Computed values

- In2Al3P2As3 (R3m): PBE bulk modulus B 64 GPa
- SnSSe (P2_1/m), neutral S_Sn defect, cell size N_atoms = 24: HSE06@PBE calculated maximum gap around the Fermi energy 1.307 eV, calculated E_LUMO − E_HOMO 1.307 eV [lab value: SnSSe (alloy, P-3m1): band gap 1.59 eV (nanostructure, diffuse reflectance)]
- rock-salt TiC (Fm-3m), neutral V_C defect, 32-atom supercell, Ti-rich conditions: PW91 (remark: doubtful: it includes the strain energy of another functional's geometry) formation enthalpy -1.0 eV
- Bi3SbS3Te3 (Cm): PET-MAD-S 1.6+D3(BJ) (machine-learned potential) E_form -0.3 eV per atom
- ordered W0.5Mo0.5S0.5Te1.5 (P3m1), vanadium substitutional on molybdenum, 1/4 substitution: rev-vdW-DF2 a-axis lattice constant 3.452 Å, unit cell dimension c 13.51 Å, average distance from the dopant site to its 6 nearest neighbors 2.552 Å, ΔV_atom/V_atom -0.169 %
- Sn2S3Se (Cm), sheet, 1 layer: HSE06@PBE calculated minimum direct band gap 1.949 eV
- zinc-blende AlP (F-43m), neutral Al_i defect, 32-atom supercell, Al-rich conditions: SCAN (remark: doubtful: it includes the strain energy of another functional's geometry) formation enthalpy 4.4 eV
- NbW2SnS8 (P-6m2), neutral V_S defect (site 4 of 4), relative to the pure elements, supercell of 36 atoms: LAK (remark: doubtful: it includes the strain energy of another functional's geometry) formation enthalpy -1.2 eV